{"formula": "VOF₂·H₂O", "sg": "Cm, #8", "case": "bands: r2scan", "xc": "constrained RPA (on r2SCAN's bands without spin)", "repulsion U in the frontier d bands by constrained RPA [eV]": 6.1, "ratio U/W of the frontier d bands by constrained RPA": 4.41, "ratio of the cost of moving an electron between two ions to its orbitals' spread by hopping": 4.48}
{"formula": "Al₄NiFe₄W", "sg": "Pmmn, #59", "xc": "r2SCAN", "density [g/cm³]": 8.02, "energy above competing phases [meV/atom]": 59, "cohesive energy [eV/atom]": 4.82, "states at Fermi level [per eV per atom]": 0.23}
{"formula": "PdTlF₃", "sg": "Fd-3m, #227", "xc": "r2SCAN", "spin polarisation of a current along its best direction [%]": 0.0, "largest altermagnetic splitting [eV]": 0.00, "mean altermagnetic splitting [eV]": 0.000, "lead of the best altermagnetic order over the best other [meV per magnetic atom]": 0.0}
{"formula": "FeIn₂O₅H", "sg": "R3m, #160", "xc": "r2SCAN+rVV10", "calculated band gap [eV]": 1.38}
{"formula": "Tl6HgO4", "sg": "P-3m1", "xc": "r2SCAN+rVV10", "net moment [μB per atom]": 0.00}
{"formula": "Cr₂Pr₂Si₄C", "sg": "Cmmm, #65", "case": "no spin", "xc": "PBE", "density [g/cm³]": 5.75, "states at Fermi level [per eV per atom]": 0.90}
{"formula": "WNiBa₂O₆", "sg": "I4/mmm, #139", "case": "no spin", "xc": "r2SCAN+U", "volume [Å³ per atom]": 13.5, "expt.": "WNiBa2O6 (Fm-3m): volume 13.12 Å³/atom (diffraction)"}
{"formula": "IrNi₃GdB", "sg": "Cmm2, #35", "xc": "r2SCAN", "energy of formation [eV per atom]": -0.49}
{"formula": "Sr3Fe2TeO9", "sg": "P-3c1", "xc": "r2SCAN", "density [g/cm³]": 5.80, "energy above competing phases [meV/atom]": -26, "cohesive energy [eV/atom]": 5.13}
{"formula": "CdErCsTe₃", "sg": "Cmcm, #63", "xc": "r2SCAN", "density [g/cm³]": 5.81, "energy above competing phases [meV/atom]": -16, "expt.": "density 6.016 g/cm³ (orthorhombic, X-ray density)"}
{"formula": "Zn₃PrP₃", "sg": "P6₃/mmc, #194", "xc": "PBE", "remark": "4f moments left out", "net moment [μB per atom]": 0.00}
{"formula": "SbAsO₃", "sg": "F-43m, #216", "xc": "PBE", "energy of formation [eV per atom]": -1.23}
{"formula": "black dioptase (CuSiO₃)", "xc": "r2SCAN", "largest atomic moment [μB]": 0.68}
{"formula": "Co₂Sc₇Te₂", "sg": "Imm2, #44", "case": "no spin", "xc": "r2SCAN", "bulk modulus [GPa]": 79}
{"formula": "triclinic NbRbO₃", "xc": "PBE", "net moment [μB per atom]": 0.00}
{"formula": "ordered Li₄Sn₀.₅Si₀.₅", "sg": "C2/m, #12", "xc": "r2SCAN", "volume [Å³ per atom]": 16.7}
{"formula": "Cu₃Ca₂Li₂As₃", "sg": "P6₃/mmc, #194", "xc": "r2SCAN+rVV10", "volume [Å³ per atom]": 17.5}
{"formula": "LiFe5Pd2N2", "sg": "I4/mmm", "xc": "r2SCAN", "energy of formation [eV per atom]": -0.24}
{"formula": "ZnAu₂Lu", "sg": "Fm-3m, #225", "xc": "r2SCAN", "energy of formation [eV per atom]": -0.65}
{"formula": "EuGe", "sg": "Cmcm", "xc": "r2SCAN+rVV10", "net moment [μB per atom]": 3.58}
{"formula": "Ta₆Mg₃O₁₁", "sg": "P-3m1, #164", "xc": "HSE06", "calculated band gap [eV]": 1.35}
{"formula": "CsTlF4", "sg": "I4/mcm", "xc": "HSE06", "calculated band gap [eV]": 4.09}
{"formula": "TiIrP", "sg": "P-62m", "xc": "r2SCAN", "net moment [μB per atom]": 0.00}
{"formula": "ThI2F2", "sg": "R-3m", "xc": "r2SCAN+rVV10", "bulk modulus [GPa]": 33}
{"formula": "Ta₂FeO₆", "sg": "R3, #146", "xc": "PBE", "calculated least direct gap [eV]": 0.55}
{"formula": "NaRaBi", "sg": "P-62m", "xc": "r2SCAN+rVV10", "density [g/cm³]": 6.53, "energy above competing phases [meV/atom]": -70, "cohesive energy [eV/atom]": 2.67}
{"formula": "lithiated spinel TiLiO₂", "xc": "r2SCAN", "volume [Å³ per atom]": 9.0}
{"formula": "Th₂PbO₄F₂", "sg": "P-3m1, #164", "xc": "r2SCAN", "density [g/cm³]": 9.27, "energy above competing phases [meV/atom]": 55, "cohesive energy [eV/atom]": 6.68}
{"formula": "CuBaSeI", "sg": "Cc, #9", "xc": "HSE06", "calculated least direct gap [eV]": 2.95}
{"formula": "NaTbS2", "sg": "R-3m", "xc": "HSE06", "remark": "4f levels left out", "calculated least direct gap [eV]": 3.92}
{"formula": "Lu4O4TeSe", "sg": "P4/mmm", "xc": "rev-vdW-DF2", "calculated band gap [eV]": 0.68}
{"formula": "Ti₂MgB₂O", "sg": "Cmmm, #65", "xc": "PBE", "bulk modulus [GPa]": 172}